Calculated properties

RS-DDH predicts that B replacing Sn in 4H-SnS<sub>2</sub> (space group P6<sub>3</sub>mc, #186) (1 of 8 replaced) has a calculated largest gap near E<sub>F</sub> of 0.505 eV, a calculated electronic gap between occupied and empty levels of 0.000 eV, a cell spin magnetic moment of 1 Bohr magnetons and a maximum atom-resolved spin moment of 0.223 Bohr magnetons. Experimentally, undoped SnS2 (4-layer polytype, P63mc) has a band gap of 2.22 eV (optical absorption).

HSE12 predicts that a (100) film of LaIrSn3 (about 10 Å thick (on the ordered crystal's own axes)) has a calculated band-gap energy of 0.00 eV.

DFT (LDA) predicts that a neutral vacancy on the I sublattice (site 3 of 4) in Cs<sub>2</sub>HgI<sub>4</sub> (space group P2<sub>1</sub>, #4) (28-atom simulation cell, with respect to the elemental phases) (remark: doubtful: it includes the strain energy of another functional's geometry) has a formation enthalpy of 2.35 eV.

DFT-r2SCAN predicts that a neutral Ru-on-Zr antisite in ScZrRu<sub>2</sub> (space group Fm-3m, #225) (cell size N<sub>atoms</sub> = 32) has an average outward displacement of the defect's nearest neighbors of -0.062 Å and a maximum host-atom displacement of 0.062 Å.

PET-OMat-S (machine-learned potential) predicts that Sn<sub>2</sub>Ge<sub>8</sub>S<sub>2</sub>Te<sub>7</sub>Se (space group Pm, #6) has an elastic Debye temperature θ<sub>D</sub> of 192.4 K.

DFT-r2SCAN predicts that Ag substituting for Cd (site 3 of 8) in Cd4SSe3 (space group P3m1) (1 in 24) has a lattice constant a of 4.281 Å, a cell length c of 28.09 Å, a mean dopant–neighbour distance over the 4 closest atoms of 2.612 Å and a relative change in mean atomic volume of -0.391 %.

DFT-PBEsol gives Ti3V3Pt2 (space group R32) an average DOS within approximately ±0.4 eV of the Fermi level of 0.871 states/eV per atom, a G<sub>Hill</sub> of 105.5 GPa, an isotropic Young's modulus in the Voigt–Reuss–Hill (VRH) scheme of 270.4 GPa, a highest Γ-point phonon frequency of the simulation cell of 356.6 cm-1, an alloy formation enthalpy from the Pm-3n parent compounds Ti<sub>3</sub>Pt and V<sub>3</sub>Pt of -22.72 meV/atom and a ν<sub>VRH</sub> of 0.281.

DFT-HSE06 gives the (110) surface plane of Ba<sub>2</sub>SeTe (space group P4/mmm, #123) (10.1-Å-thick slab) a calculated minimum vertical band gap of 2.582 eV.

DFT-PBEsol predicts that Nb replacing Ti in Zr<sub>2</sub>TiGeO<sub>8</sub> (space group C222, #21) (1 of 4 replaced) has an energy of substitution of 1.90 eV.

rVV10 gives YGaN2 (space group P3m1) (remark: doubtful: it includes the strain energy of another functional's geometry) an enthalpy of formation of -0.89 eV per atom.

DFT-PBEsol predicts that In replacing Au in CrPd<sub>9</sub>Au<sub>2</sub> (space group P4/mmm, #123) (1 of 4 replaced) (remark: not the ground state) has a near-E<sub>F</sub> spin polarization of 19.85 % and a maximum atom-resolved spin moment of 2.691 Bohr magnetons.

PBEsol+SOC gives rock-salt CrN (space group Fm-3m, #225) (remark: not the ground state) an average DOS within approximately ±0.2 eV of the Fermi level of 1.225 states/eV per atom, a maximum atom-resolved spin moment of 1.849 Bohr magnetons and a magnitude of the largest atomic orbital magnetic moment of 0.035 Bohr magnetons. Experimentally, CrN (Fm-3m) has an ordered moment of 2.4 μB (for Cr, in the orthorhombic phase below the Néel point, by neutron diffraction).

GAM gives Te substituting for Ga in zinc-blende GaAs (space group F-43m) (1 in 27) a calculated electronic gap between occupied and empty levels of 0.000 eV.

DFT-r2SCAN predicts that the (100) surface plane of Li<sub>2</sub>AcBS<sub>4</sub> (space group I-42m, #121) (9.5-Å-thick slab) has an electron affinity (EA) of 3.85 eV.

r²SCAN+D3(BJ)-ATM predicts that MgY<sub>2</sub>Zn<sub>2</sub>Cd<sub>2</sub> (space group C2/m, #12) has an enthalpy of formation of -0.34 eV per atom.

rVV10 predicts that a sheet of Co2AsTe2 (space group P63/mmc) (2 layers) has an average DOS within approximately ±0.2 eV of the Fermi level of 0.569 states/eV per atom.

DFT-PBEsol gives the (11-20) surface plane of CdGaAsS (space group R3m, #160) (16.2-Å-thick slab) a surface energy per unit area of 0.53 J m⁻².

DFT-HSE06 gives a (100)-oriented film of Pt<sub>4</sub>NiCu<sub>5</sub> (~13 Å thick, indexed on the ordered crystal's axes, outermost Cu replaced by Ru) an average DOS within approximately ±0.2 eV of the Fermi level of 0.323 states/eV per atom, a near-E<sub>F</sub> spin polarization of -23.52 % and a maximum atom-resolved spin moment of 2.564 Bohr magnetons.

DFT-r2SCAN gives the (11-20) surface plane of Ti<sub>3</sub>WRu<sub>4</sub> (space group R-3m, #166) (4.3-Å-thick slab) a vacuum work function of 4.44 eV.

DFT-PBEsol gives a neutral Al-on-In antisite (site 1 of 2) in In<sub>2</sub>Ga<sub>2</sub>Al<sub>3</sub>N<sub>7</sub> (space group Cm, #8) (28-atom simulation cell, with respect to the elemental phases) (remark: doubtful: the cell isn't fully relaxed) a formation enthalpy of -3.02 eV.

vdW-DF gives PtPdIn (space group C2/m, #12) an average DOS within approximately ±0.4 eV of the Fermi level of 0.355 states/eV per atom.

optB88-vdW predicts that the (001) surface of LaPdSn2 (space group Cmcm) (9.3 Å film) (remark: doubtful: it includes the strain energy of another functional's geometry) has a surface energy per unit area of 0.76 J m⁻².

SCAN+rVV10 gives Mg3Al2SiO8 (space group Cm) a calculated band-gap energy of 4.24 eV.

DFT-r2SCAN predicts that the (110) surface plane of BaCaCdAs<sub>2</sub> (space group Cmc2<sub>1</sub>, #36) (8.6-Å-thick slab) has an E<sub>vac</sub> − E<sub>VBM</sub> of 3.16 eV.